## SrB6 (space group Pm-3m)
revPBE+D3 results
unit-cell parameter a: 4.161 Å
observed: a = 4.2 Å (CaB6 type (D21))

## Li3Al2 (space group R-3m)
DFT-PBE results
volume per atom: 16.1 Å³/atom

## BaMn2P2 (space group I4/mmm, no. 139)
rev-vdW-DF2 results
volume per atom: 18.2 Å³/atom
observed: volume = 21.29 Å³/atom (diffraction)

## Br3CsMn (space group P63/mmc, no. 194)
revTPSS results
spin contribution to the Mn magnetic moment: 4.39 μB
observed: ordered moment = 3.5 μB (CsNiCl3 type, for Mn, 4.5 K)

## Pb2MnO4 (space group P-421c)
DFT-PBEsol results
unit-cell parameter a: 12.758 Å
c lattice constant: 5.122 Å
observed: a = 12.773, c = 5.142 Å (diffraction)

## Ga4Se7Sn (space group Pc, no. 7), geometry: r2SCAN-rVV10
an optimally tuned hybrid with spin-orbit coupling results
theoretical smallest valence-to-conduction band separation at the same k-point: 3.07 eV
observed: band gap = 2.55 eV (monoclinic, single crystal)

## B4W (space group P63/mmc, no. 194)
rev-vdW-DF2 results
volume per atom: 8.3 Å³/atom

## 2H-S2Sn
r2SCANh results
stiffness matrix element C33: 12.1 GPa
stiffness matrix element C44: 4.5 GPa
stiffness matrix element C66: 47.7 GPa
observed: C33 = 39 GPa (2H (also labelled 1T), trigonal berndtite, single crystal, 295 K, rho*v_L^2 from time-domain Brillouin scattering velocity)

## fcc Ir (space group Fm-3m)
vdW-DF3-opt2 results
magnetic moment per atom: 0.00 μB/atom

## Th3P4-type Nd3Te4
optB88-vdW results
remark: 4f levels left out
theoretical energy gap: 0.00 eV

## Ge
vdW-DF3-opt2 results
remark: the same as without the splitting, since it has no polar mode
highest Γ phonon frequency (with NAC): 278 cm⁻¹
observed: zone-centre LO phonon = 9.02 THz (diamond)

## Al6Ca4O16W (space group I-43m, no. 217)
optB88-vdW results
theoretical energy gap: 3.96 eV